First-principles data

Task: estimate the MS-PBEl result for a Mo3TaCN(100) slab in Imm2, no. 44 (slab thickness = 8.5 Å) (remark: doubtful: it includes the strain energy of another functional's geometry).
Answer: surface energy 2.1 J/m2

Q: What does DD-PBE0 give for Cd on the Li site (Cd_Li) in RbLiMoO4 (lithium rubidium molybdate) in Cc, no. 9 (1 out of 4)?
A: The calculated widest gap near the Fermi level is 4.685 eV, the calculated gap between filled and empty levels is 2.599 eV, the net spin moment of the cell is 1 μB and the largest spin moment on one atom is 0.170 μB.

Q: What does GGA-PBEsol give for Y on the La site (Y_La) in lanthanum copper oxide (La2Cu2O5) in Pbam, no. 55 (1 out of 8)?
A: The density of states within about 0.4 eV of the Fermi level is 0.252 states/eV per atom.

Task: estimate the r²SCAN+rVV10 result for Ge3NO4F3 in R3, no. 146.
Answer: lattice constant a 10.84 Å, lattice constant c 5.060 Å, density 3.415 g/cm³, mean distance to the nearest neighbour 1.629 Å and mean distance from N to its 3 nearest neighbours 1.263 Å

Task: estimate the AM05 result for a neutral Pt-site vacancy (V_Pt) in Al2Cu2PtRhTi2 in P-4m2, no. 115 (pure-element reservoirs, 32-atom supercell) (remark: doubtful: it includes the strain energy of another functional's geometry).
Answer: formation energy 3.4 eV

Task: estimate the LDA result for the (11-20) surface of Y-Ni-Ga-Al compound YNi4GaAl2 in R-3m, no. 166 (slab thickness = 10.0 Å) (remark: doubtful: it includes the strain energy of another functional's geometry).
Answer: surface energy 1.9 J/m2

Q: What does r²SCAN+SOC give for Y substituting for Pd in delafossite PdCoO2 in R-3m (1 in 7)?
A: The substitution energy is -4.0 eV.

Q: What does DD-RSH-CAM give for As on the Se site (As_Se) in ordered Mg0.5Cd0.5Se in P-4m2, no. 115 (1 out of 16) (remark: doubtful)?
A: The calculated widest gap near the Fermi level is 1.469 eV.

Q: What does HSE give for magnesium phosphide (Mg5P8) in C2/m, no. 12?
A: The calculated widest gap near the Fermi level is 1.160 eV and the calculated gap between filled and empty levels is 1.160 eV.

Q: What does r²SCAN give for the Fe-Co-Ni compound FeCoNi4 in Pm, no. 6?
A: The density of states within about 0.4 eV of the Fermi level is 0.681 states/eV per atom, the spin polarisation near the Fermi level is -60.17 % and the largest spin moment on one atom is 3.092 μB.

Task: estimate the HSE result for the (100) surface of SrPdZnGe2 in I-4m2 (8.5 Å film) (remark: doubtful).
Answer: work function 3.8 eV

Task: estimate the r²SCAN result for Fe substituting for Sn in ilmenite-type ZnSnO3 in R-3 (1 in 8).
Answer: calculated widest gap near the Fermi level 1.070 eV and calculated gap between filled and empty levels 0.000 eV
In the lab, undoped ZnSnO3 (R-3) shows an optical gap of 3.7 eV (at an unstated temperature, by optical absorption).